Computed values

Crystal & Symmetry & System & experimental value & Functional & Remark & Result \\
\hline
CoCuAl2 & P4/mmm & at 2 GPa & - & WC & - & net magnetization 0.10 μB per atom \\
Ni$_2$NBr & P$\bar{4}$m2, #115 & - & - & r²SCAN & - & electronic density of states near the Fermi level (within about 0.2 eV) 0.695 states/eV per atom \\
Li$_2$Cr$_3$SO$_8$ & R$\bar{3}$m, #166 & - & - & PET-OMat-S (machine-learned potential) & - & Voigt–Reuss–Hill shear modulus 66.63 GPa; E$_{VRH}$ 168.8 GPa; elastic constant C$_{11}$ 197.8 GPa; elastic constant C$_{12}$ 78.76 GPa; elastic constant C$_{13}$ 67.28 GPa; elastic constant C$_{33}$ 267.8 GPa \\
LaYO$_3$ (lanthanum yttrium oxide) & C2/m, #12 & - & - & PW91 & doubtful & directionally averaged hole effective mass (harmonic mean) 1.971 m_0 \\
Ga2PAs & P3m1 & -0.8% uniaxial strain along [0001] & - & LDA & - & directionally averaged hole effective mass (harmonic mean) 0.185 m_0; strain energy per atom 0.774 meV per atom; uniaxial stress (+ tensile, − compressive) -1.393 GPa \\
ordered Sn$_{0.25}$Ge$_{0.25}$Si$_{0.5}$O$_2$ & Pm, #6 & -0.75% biaxial strain in the (001) plane & - & HSE06@PBE & - & computed minimum direct band gap 4.336 eV \\
CuAu-ordered Ga$_{0.5}$Al$_{0.5}$As & - & - & - & GGA-PBEsol & - & average volume per atom 22.8 Å^3/atom \\
InGaZnO$_4$ (IGZO) & R3m, #160 & +0.75% biaxial strain in the (0001) plane & unstrained InGaZnO4 (amorphous): electron mass 0.34 m_e & r²SCAN & - & electron effective mass 0.21 m_0 \\
LiAgN$_2$O$_4$ & Cm, #8 & - & - & GGA-PBE & doubtful & electron effective mass 2.96 m_0 \\
Re$_4$Se$_3$Te$_5$ & Pm & - & - & PBE+D3(BJ) & - & enthalpy of formation -0.04 eV/atom \\
ordered Sn$_{0.5}$Ge$_{0.5}$Bi$_2$Te$_4$ & - & 2D form, +1.2% biaxial strain in its plane & - & GGA-PBE & - & electron effective mass 0.10 m_0 \\
α-silicon nitride & - & -1% biaxial strain in the (11-20) plane & unstrained Si3N4 (P31c): volume 10.49 Å³/atom (diffraction) & GFN1-xTB (tight binding) & - & average volume per atom 11.3 Å^3/atom \\
wurtzite aluminum arsenide & - & - & AlAs (F-43m): shear modulus 44 GPa, Young's modulus 116 GPa & r2SCAN+D3(BJ) & - & Voigt–Reuss–Hill shear modulus 43.65 GPa; E$_{VRH}$ 110.5 GPa; elastic constant C$_{11}$ 142.9 GPa; elastic constant C$_{12}$ 53.99 GPa; elastic constant C$_{13}$ 37.19 GPa \\
ordered Hf$_{0.25}$Zr$_{0.25}$Ti$_{0.5}$Si$_2$ & Cm, #8 & +1% biaxial strain in the (001) plane & - & PET-OMAD-S (machine-learned potential) & - & average volume per atom 15.2 Å^3/atom \\
AuCu3-type YSn$_3$ & Pm$\bar{3}$m, #221 & -2.4% uniaxial strain along [111] & - & CHGNet 0.3.0 (machine-learned potential) & - & average volume per atom 26.3 Å^3/atom \\
ScLaSi$_2$O$_7$ & C2, #5 & - & - & LDA & doubtful & directionally averaged hole effective mass (harmonic mean) 1.944 m_0 \\